## zirconium tantalum silicide Zr2Ta3Si4 [P21/c], (100)-oriented surface
RPBE results
ΔE_ads of undissociated H2 at the RPBE level: -0.14 eV

## MgGa2SiN4 [I-42m]
HSE06 with spin-orbit coupling where it matters, at 300 K results
hole density-of-states effective mass (HSE06): 1.75 mₑ

## zinc-blende CdSe [F-43m], interstitial Ni
the study of a defect (r2SCAN, against HSE06's band edges) results
ΔEf of the defect at midgap under optimal growth conditions for its formation: 1.18 eV
interstitial formation energy at mid-gap (elemental reference): 1.18 eV

## Ga4SiC4 [P63mc]
r²SCAN results
crystallographic density Dx: 5.50 g/cm3
energy relative to competing phases: 426 meV/atom
crystal binding energy relative to isolated atoms: 4.80 eV/atom

## strontium yttrium oxide SrY2O2 [I4/mmm], (105)-oriented surface
r2SCAN+rVV10 results
electron work function: 2.97 eV

## Ca3MgZr4(AsO4)8 [I-42m]
B3LYP results
crystallographic density Dx: 4.52 g/cm3
energy relative to competing phases: 44 meV/atom

## intermetallic MgPtIn4 [I4/mcm]
r2SCAN+rVV10 results
heat of formation: -0.36 eV/atom

## hexagonal perovskite Ba5Ta4O15, (0001)-oriented surface
DFT-LDA results
specific surface energy: 0.82 J/m²

## alpha-gallium sesquioxide [R-3c], (01-12)-oriented surface
r2SCAN+U results
specific surface energy: 1.54 J/m²

## strontium yttrium tantalate [I4/m]
r²SCAN results
atomic volume: 14.1 Å³ per atom
expt.: Sr2YTaO6 (P21/c): volume = 14.04 Å³/atom (293 K, diffraction)

## zirconium aluminum germanide ZrAl2Ge [I4/mmm]
r²SCAN results
atomic volume: 17.3 Å³ per atom

## Sr3NiV12O32 [Cm]
r2SCAN+U results
remark: the magnetic order is undecided
largest site-resolved magnetic moment: 1.73 μ_B
net magnetization: 0.04 T
ferromagnetic stabilization energy relative to the lowest competing magnetic order: -2 meV per magnetic atom

## Pr5Ge2Te2 [Cmce]
r2SCAN+rVV10 results
atomic volume: 29.3 Å³ per atom

## barium tin oxide BaSn3O7 [P-62c]
HSE results
magnetic moment per atom: 0.00 Bohr magnetons per atom

## potassium iridium oxide K4IrO5 [I4]
r²SCAN results
magnetic moment per atom: 0.00 Bohr magnetons per atom

## La [Im-3m], no spin
r²SCAN results
crystallographic density Dx: 6.02 g/cm3
crystal binding energy relative to isolated atoms: 3.81 eV/atom
DOS(EF): 3.514 per eV per atom
expt.: La (P63/mmc): cohesive energy = 431 kJ/mol, or 4.467 eV per atom (heat of atomisation); La (γ, Im-3m): density = 5.97 g/cm³ (higher allotrope, not at 20 C)

## InAl2N3 [Cmc21], (130) surface
r²SCAN results
specific surface energy: 1.85 J/m²

## BaSiO3 [R-3m], Pd on Si's site
r2SCAN, against HSE06's band edges results
acceptor ionisation energy (EA − EV): 1.96 eV
deepest defect level measured from the nearest band edge: 2.44 eV

## Cu2ZnSiTeSe3 [Cm], (221)-oriented surface
r²SCAN results
specific surface energy: 0.42 J/m²

## potassium sodium erbium iodide KNa2ErI6 [C2]
r2SCAN+rVV10, with faces that a learned potential relaxed and DFT didn't results
5 nm particle formation energy from slabs optimized with a machine learning potential rather than DFT: -1.483 eV/atom

## Mg3Rh4Al [P4/mmm]
r²SCAN results
calculated band gap: 0.00 eV

## double perovskite Ca2AlTaO6
r²SCAN results
bulk modulus B0: 192 GPa

## Rb2SnAs2Se6 [P-3]
G₀W₀@r2SCAN results
bandgap calculated with G0W0: 1.40 eV

## intermetallic ScMnPt6 [P4/mmm]
r²SCAN results
remark: the magnetic order is undecided
largest site-resolved magnetic moment: 4.12 μ_B
net magnetization: 0.44 T
magnitude of the spin polarisation P at the Fermi energy: 15 %
ferromagnetic stabilization energy relative to the lowest competing magnetic order: 4 meV per magnetic atom